Computed values

Pb2Sn2Se2TeS in P4/mmm was studied in GGA-PBEsol, where its lattice constant a equals 4.303 Å, its lattice constant c equals 12.07 Å, its density equals 7.202 g/cm³ and its mean distance to the nearest neighbour equals 2.955 Å.
Ni4Hg3Si3 in Pm was studied in GGA-PBEsol, where its density equals 10.34 g/cm³, its mean distance to the nearest neighbour equals 2.403 Å, its lattice constant b equals 3.882 Å, its lattice constant c equals 6.826 Å, its β of the conventional cell equals 90.74 ° and its mean distance from the Hg site to its 11 nearest neighbours equals 2.854 Å.
Within PET-OMat-S (machine-learned potential), InPt in Pm-3m (on the lattice of InRh) is found to have a bulk modulus of 194 GPa.
Within PET-MAD-S 1.6+D3(BJ) (machine-learned potential), 4H-SiC (at 12 GPa) is found to have a volume of 9.7 Å³ per atom. Experimentally, SiC (R3m) at ambient pressure has a volume of 10.36 Å³/atom (diffraction).
Within r²SCAN, orthorhombic Na₂GeO₃ in Cmc2₁, No. 36 (+3% biaxial strain in the (001) plane, other dimensions held) is found to have a mean electron mass of 0.43 electron masses.
PbSiCSn in P3m1 was studied in rVV10, where its energy of formation equals 0.41 eV per atom.
rock-salt PbTe in Fm-3m (-0.5% biaxial strain in the (110) plane) was studied in rev-vdW-DF2, where its volume equals 35.7 Å³ per atom. Measurements on unstrained PbTe (Fm-3m) find a volume of 33.60 Å³/atom (diffraction).
cubic Ti in Fm3̄m, No. 225 was studied in PET-OMat-S (machine-learned potential), where its volume equals 17.2 Å³ per atom. When Ti (P63/mmc) is measured, the volume is 17.66 Å³/atom (diffraction).
trigonal Ge₅Si₃ in P3m1, No. 156 (-2.4% uniaxial strain along [0001]) was studied in Tersoff (force field) (remark: without LO-TO splitting), where its top optical phonon equals 507 cm⁻¹.
Within GW (G₀W₀@PBEsol), Ruddlesden-Popper Sr₂TiO₄ in I4/mmm, No. 139 is found to have a theoretical smallest direct gap of 4.134 eV.
monoclinic B₃P₂As in Cm, No. 8 was studied in r²SCAN, where its volume equals 12.3 Å³ per atom.
Co6PtNi in P-6m2 (+0.8% uniaxial strain along [0001]) was studied in GGA-PBEsol, where its lattice constant a equals 5.022 Å, its lattice constant c equals 4.064 Å, its density equals 11.37 g/cm³, its mean distance to the nearest neighbour equals 2.452 Å, its shortest distance from Pt to its first shell of neighbours equals 2.511 Å and its longest distance from Pt to its first shell of neighbours equals 2.536 Å.
hexagonal SnTe in P6₃/mmc, No. 194 (started as wurtzite) was studied in HSE, where its theoretical band gap equals 0.76 eV. In the lab, SnTe (phase not stated) shows a band gap of 0.3 eV (4.2 K, direct, band order inverted at L).
InGaPSb in P3m1 (+2.4% biaxial strain in the (0001) plane, other dimensions held) was studied in MACE-MPA-0+D3(BJ) (machine-learned potential), where its energy relative to the unstrained cell equals 13.17 meV/atom and its mean in-plane stress, positive in tension equals 3.036 GPa.
WO3 in Pbcm was studied in GGA-PBEsol (remark: doubtful), where its mean distance to the nearest neighbour equals 1.801 Å and its shortest distance from W to another atom equals 1.764 Å.
Within LDA, tetragonal Sn₃STe₂ in I4/mmm, No. 139 is found to have an energy of formation of -0.27 eV per atom.
monoclinic BiSbS₃ in C2/m, No. 12 was studied in HSE, where its theoretical band gap equals 1.62 eV.
hexagonal CuZn₄As₃ in P6̄m2, No. 187 was studied in PET-OMat-S (machine-learned potential), where its volume equals 18.8 Å³ per atom.
Within SevenNet-0 (machine-learned potential), monoclinic HfZr₂GeO₈ in Cm, No. 8 is found to have a volume of 13.8 Å³ per atom.
tetragonal CdTeMoO₆ in P4̄2₁m, No. 113 (-1% biaxial strain in the (001) plane) was studied in HSE06@PBE, where its theoretical smallest direct gap equals 4.704 eV. Measurements on unstrained CdTeMoO6 (tetragonal, P-421m) find a band gap of 3.59 eV.
Within GGA-PBEsol, monoclinic Hf₂TiGeO₈ in P2, No. 3 (+0.75% uniaxial strain along [001]) (remark: doubtful) is found to have a hole mass (harmonic mean over directions) of 2.390 m_e.
Within GGA-PBE, delta-HfN is found to have a volume of 11.6 Å³ per atom. Experiment gives HfN (Fm-3m) a volume of 11.53 Å³/atom (diffraction).
Within HSE06@PBE, monoclinic GaAlN₂ in Cm, No. 8 is found to have a theoretical smallest direct gap of 4.245 eV.
LiCl in P63mc was studied in HSE06@PBE, where its theoretical smallest direct gap equals 7.184 eV. As measured, LiCl (Fm-3m) has a band gap of 9.5 eV (approximate, exciton absorption not clearly separated, optical absorption).